Ba2CdS3 (Pnma): theory against experiment

### Volume
| source | value | notes |
|---|---|---|
| DFT-r2SCAN | 28.42 Å³/atom | calculated |
| PET-OMat-S (machine-learned potential) | 29.26 Å³/atom | calculated |
| r²SCAN+rVV10 | 27.88 Å³/atom | calculated |
| rev-vdW-DF2 | 28.74 Å³/atom | calculated |
| PET-MAD-S 1.6 (machine-learned potential) | 28.42 Å³/atom | calculated |
| DFT-PBEsol | 27.26 Å³/atom | calculated |
| BLYP | 30.38 Å³/atom | calculated |
| DFT-HSE06 | 28.53 Å³/atom | calculated |
| MACE-MPA-0 (machine-learned potential) | 29.08 Å³/atom | calculated |
| r²SCANh | 28.33 Å³/atom | calculated |
| measured | 27.77 Å³/atom | diffraction |